AgTi2NbS6 in R-3 by DFT-HSE06 => calculated band gap 0.00 eV
CsBa2PtAu2 in Cmcm by DFT-PBE => volume 35.1 Å³/atom
LaRh3B in Pm-3m, interstitial H by DFT-r2SCAN => binding energy of one added H atom 0.06 eV, volume that one added H atom takes up 3.1 Å³
SrGeCl4 in P21 by vdW-DF-cx => formation energy -1.81 eV/atom
Cu3Au-type ZnPt3 by DFT-r2SCAN => density 18.29 g/cm³, energy above competing phases -11 meV/atom, cohesive energy 4.99 eV/atom, states at Fermi level 0.91 per eV per atom
NiAs-type PdSb, (10-11) surface by r²SCAN+rVV10 => work function 4.69 eV
Cd2Pd11Ba4H2 in C2/m by DFT-r2SCAN => magnetic moment 0.00 μB/atom
defect chalcopyrite Ga2CdSe4, (110) surface, atoms: as cut by band alignment in G0W0 (on r²SCAN's bands) => ionisation energy by G0W0 7.16 eV, electron affinity by G0W0 4.60 eV
rhombohedral ZnPrPO by DFT-r2SCAN => elongation of the equilibrium shape 1, flatness of the equilibrium shape 1.32, share of the equilibrium shape on its main form of face 69 %, mean surface energy of the equilibrium shape 0.63 J/m², formation energy of a 5 nm particle -1.897 eV per atom, sphericity of the equilibrium shape 0.84
Al2RhY in Cmcm, (010) surface by RPBE => adsorption energy of N by RPBE -1.39 eV
Si: the Si(001) surface with 1 F, 1 Si and 1 H added, structure 4282c6 by our DFT code (PBEsol) => energy from the start -1.57 eV
TbNa3Cl6 in P-3c1 by r²SCAN+rVV10 => formation energy -2.36 eV/atom
selenium–gallium complex in a silicon layer of thickness 1.9 µm and dopant density 2×10¹⁴ cm⁻³ by VASP (PBE, full mesh) => first level above the valence edge 0.792 eV, last level's depth under the conduction edge 0.363 eV, log10 of the dark current -18.2 A/cm²
Pd(100) homoepitaxy at 370 K and a deposition rate of 0.3 ML/s by PBE barriers and bonds in kinetic Monte Carlo => log10 of the islands per cm² 13.06, seed left bare at 1 ML 14.2 %
ZrSb in Cmcm by DFT-r2SCAN => density 7.44 g/cm³, cohesive energy 4.93 eV/atom, states at Fermi level 0.63 per eV per atom
niobium-doped WSe2 with a dopant concentration of 10^19 cm⁻³, annealed at 425 °C after growth at 1000 °C, an anion share of 0.3 and a hydrogen partial pressure of 10^−3.5 bar by our DFT code (r²SCAN) => log10 of the holes per cm³ 18.62, supersaturation -1.04 eV
NbBrCl in F-43m by HSE06+D3 => calculated band gap 2.43 eV
OsCa2H6 in Fm-3m, native H interstitial by the study of a defect (r²SCAN, against HSE06's band edges) => defect's formation energy in mid-gap, under the growth that favours it 1.18 eV
Cr2IBrCl2 in Pm by r²SCAN+rVV10 => calculated band gap 0.95 eV
Ru: the Ru(0001) surface with 1 C, 2 N and 2 H added, structure c2f81f by our DFT code (PBEsol) => energy from the start -0.17 eV
MgIn2Se4 in I-4, (100) surface by HSE06, with the vacuum from r²SCAN => ionisation energy by HSE06 7.26 eV, electron affinity by HSE06 4.95 eV
GaAl4Ge3Te4 in Pmn21 by r²SCAN+rVV10 => density 4.49 g/cm³, cohesive energy 3.64 eV/atom, states at Fermi level 0.14 per eV per atom
TcMoP in P-62m by DFT-r2SCAN => density 9.00 g/cm³, energy above competing phases 71 meV/atom, cohesive energy 5.50 eV/atom, states at Fermi level 0.69 per eV per atom
rhombohedral TiBaO3 in R3m by DFT-HSE06 => calculated least direct gap 4.35 eV [observed: TiBaO3 (tetragonal, P4mm): smallest direct gap = 3.13 eV (single crystal, 298 K, from k^2 extrapolation, optical absorption edge)]
Ta2LiCS2 in P-3m1 by DFT-r2SCAN => volume 14.3 Å³/atom
K3OCl in Pnma by DFT-HSE06 => calculated band gap 2.42 eV
Pt overlayer on Pd(111) at a temperature of 250 °C and a pressure of 10000 Pa by RPBE => lowest exchange energy with the second layer -0.03 eV, barrier of OH + H 0.30 eV
ZnO by PBE0 => volume 11.9 Å³/atom [observed: volume = 11.90 Å³/atom (298 K, diffraction)]
Ac3Mg3Ni2Zn in P-62m by DFT-r2SCAN => volume 25.1 Å³/atom
ZnIr2Zr2 in Immm, (112) surface by DFT-r2SCAN => work function 3.97 eV
BiNb2Ta7 in C2/m by r²SCAN+rVV10 => formation energy 0.02 eV/atom
Si with 5.7×10¹⁴ cm⁻³ As at +0.08% strain by effective-mass theory with HSE06 parameters and dopant level, in ionisation statistics => freeze-out temperature 58.7 K